* L10 PdPt [P4/mmm]: DFT (PBE) atomic volume 15 Å3/atom
* trigonal ordered Mg0.75Cd0.25O [P3m1, no. 156]: DFT (PBEsol) atomic volume 13 Å3/atom
* WC-type TaC [P-6m2]: DFT (PBEsol) atomic volume 11 Å3/atom; vs experiment: TaC (Fm-3m): volume = 11.04 Å³/atom (diffraction)
* La2LiAg3 [R-3m]: DFT (PBEsol) atomic volume 22 Å3/atom